First-principles data

Crystal & Space group & System & Functional & Remark & Result & experiment \\
\hline
Pt & Fm-3m & - & GGA-PBE & - & bulk elastic modulus 249 GPa & bulk modulus = 278.3 GPa (300 K) \\
GeSc$_2$STe$_3$ & - & two-dimensional structure & GGA-PBE & doubtful & conduction band minimum below the vacuum level 4.9 eV & - \\
alpha-quartz SiO2 & P3221 & +1% biaxial strain in the (0001) plane & GGA-PBE & - & computed bandgap 5.8 eV & unstrained SiO2 (α-quartz, P3121): band gap = 8.9 eV \\
Ta2Mo2O11 & R-3m & +2.25% uniaxial strain along [11-20], other dimensions held & PBE+D3(BJ) & - & average distance from each atom to its closest neighbor 1.818 Å; shortest Ta nearest-neighbour distance 1.924 Å; longest Ta bond length in the first coordination shell 2.062 Å & - \\
alpha-Ti & P6$_3$/mmc, No. 194 & -1.6% biaxial strain in the (0001) plane & SevenNet-0 (machine-learned potential) & - & average volume per atom 17 Å^3/atom & unstrained Ti (P63/mmc): volume = 17.66 Å³/atom (diffraction) \\
BiSbSeTe2 & R3m & +1.2% biaxial strain in the (0001) plane & PBE+D3(BJ) & - & strain energy E$_s$ 1.965 meV per atom; mean in-plane stress σ$_∥$ (positive = tensile) 0.849 GPa & - \\
LiGaF4 & R-3m & - & PET-MAD-S 1.6+D3(BJ) (machine-learned potential) & - & average volume per atom 10 Å^3/atom & - \\
SnGeSiN$_4$ & Pm, No. 6 & - & GGA-PBEsol & doubtful & orientationally averaged effective hole mass (harmonic average) 1.940 m_0 & - \\
ZnSn$_5$O$_6$ & - & two-dimensional structure & PBE+D3(BJ)+U & doubtful & conduction band minimum below the vacuum level 2.5 eV & - \\
Ta$_5$SiC$_6$ & P31m, No. 157 & - & GGA-PBEsol & - & average volume per atom 12 Å^3/atom & - \\
HfWO$_5$ & Pm, No. 6 & - & CHGNet 0.3.0 (machine-learned potential) & - & lowest q = 0 optical phonon frequency ν$_{opt}$ (minus sign if imaginary) -62.42 cm⁻¹ & - \\
NbC & P-6m2 & - & GGA-PBEsol & - & average volume per atom 11 Å^3/atom & NbC (Fm-3m): volume = 11.16 Å³/atom (diffraction) \\
Li$_2$TaNbO$_6$ & R$\bar{3}$, No. 148 & -1% uniaxial strain along [11-20] & GGA-PBEsol & - & strain energy E$_s$ 0.857 meV per atom; σ (uniaxial, tension positive) -2.212 GPa & - \\
Mg$_3$Al$_5$ & P2/m, No. 10 & - & r2SCAN meta-GGA & - & average of the 12 shortest interatomic distances from the Mg site 2.953 Å & - \\
CdCuGe$_2$O$_4$ & P4mm, No. 99 & - & rev-vdW-DF2 & - & near-Fermi-level density of states (DOS, window half-width ≈ 0.2 eV) 0.254 states/eV per atom; degree of spin polarisation around E$_F$ -15.10 %; max. atomic spin moment m$_s$ 0.481 μB & - \\
TiMoN$_2$ & P6$_3$/mmc, No. 194 & -1% biaxial strain in the (0001) plane & GGA-PBEsol & - & near-Fermi-level density of states (DOS, window half-width ≈ 0.2 eV) 0.584 states/eV per atom & - \\
HfNbSn$_2$S$_8$ & Cm, No. 8 & +1% biaxial strain in the (100) plane, other dimensions held & PBE+D3(BJ) & - & computed bandgap 0.0 eV & - \\
rock-salt LaN & Fm-3m & +3% biaxial strain in the (001) plane & GGA-PBEsol & - & strain energy E$_s$ 20.98 meV per atom; mean in-plane stress σ$_∥$ (positive = tensile) 6.196 GPa & - \\
MgCdCu$_2$O$_4$ & Pm, No. 6 & +2.4% shear strain between [010] and [100] & r2SCAN meta-GGA & - & near-Fermi-level density of states (DOS, window half-width ≈ 0.2 eV) 0.316 states/eV per atom; degree of spin polarisation around E$_F$ -99.81 %; max. atomic spin moment m$_s$ 0.682 μB & - \\
MgPbZn$_2$Te$_4$ & P$\bar{4}$m2, No. 115 & - & PBE+D3 & - & m$_e$* 0.26 m_0 & - \\
Na$_2$La$_2$Ti$_3$O$_{10}$ & I4/mmm, No. 139 & - & r2SCAN+D3(BJ) & - & average volume per atom 12 Å^3/atom & volume = 12.36 Å³/atom (diffraction) \\
B1 LiCl & - & +0.8% uniaxial strain along [001] & GGA-PBEsol & - & ρ 2.163 g/cm³; average distance from each atom to its closest neighbor 2.526 Å; shortest Cl nearest-neighbour distance 2.526 Å; longest Cl bond length in the first coordination shell 2.551 Å; mean lateral strain ε$_{lat}$ -0.193 % & unstrained LiCl (cubic, Fm-3m): density = 2.07 g/cm³ (298 K) \\
CoPt$_3$Ge$_2$Si$_2$ & Pm, No. 6 & - & MACE-MPA-0 (machine-learned potential) & - & VRH shear modulus G 63.83 GPa; polycrystalline Young's modulus (Hill) 170.5 GPa; Voigt-Reuss-Hill Poisson ratio ν$_{VRH}$ 0.336; polycrystalline longitudinal sound velocity 4.705 km s⁻¹; aggregate shear-wave velocity V$_S$ 2.341 km s⁻¹; Debye temperature from elastic wave velocities 316.6 K & - \\
NaMgBO$_3$ & C2/c, No. 15 & +0.5% uniaxial strain along [100] & GGA-PBE & - & lattice parameter a 5.083 Å; lattice parameter b 8.866 Å; lattice parameter c 5.577 Å; ρ 2.840 g/cm³; average distance from each atom to its closest neighbor 1.698 Å; shortest Mg nearest-neighbour distance 2.091 Å & NaMgBO3 (C2/c): a = 5.013, b = 8.801, c = 5.528 Å (295 K, powder X-ray diffraction, on the paper's own axes) \\
Mg$_4$ZrN$_4$ & P$\bar{4}$3m, No. 215 & - & GGA-PBE & - & average volume per atom 13 Å^3/atom & - \\
GeBiScTe$_4$ & - & two-dimensional structure & r2SCAN meta-GGA & doubtful & ionization energy 6.0 eV & - \\
W2MoS6 & - & sheet, +1% biaxial strain in its plane & Stillinger-Weber (force field) & - & strain energy E$_s$ 2.561 meV per atom; avg. in-plane σ$_{2D}$ (tension > 0) 1.417 N/m & - \\
NbWO$_4$ & Cmmm, No. 65 & at 6 GPa & GGA-PBE & - & lattice parameter a 6.976 Å; lattice parameter b 7.038 Å; lattice parameter c 2.768 Å; ρ 8.326 g/cm³; average distance from each atom to its closest neighbor 1.989 Å; shortest W nearest-neighbour distance 1.954 Å & - \\
Ir$_3$Ag$_3$Sb$_2$ & P4mm, No. 99 & - & r2SCAN meta-GGA & doubtful: it includes the strain energy of another functional's geometry & enthalpy of formation 0.2 eV per atom & - \\
rock-salt ZnO & - & -3% biaxial strain in the (110) plane & GW (G₀W₀@PBE) & - & computed bandgap 1.9 eV & unstrained ZnO (hexagonal): band gap = 3.3 eV (4 K, direct) \\
SnSi$_7$C$_4$Ge$_4$ & P3m1, No. 156 & +0.8% biaxial strain in the (0001) plane & GGA-PBE & - & near-Fermi-level density of states (DOS, window half-width ≈ 0.4 eV) 0.118 states/eV per atom & - \\
SnTe & - & sheet & GGA-PBEsol & - & conduction band minimum below the vacuum level 4.2 eV & - \\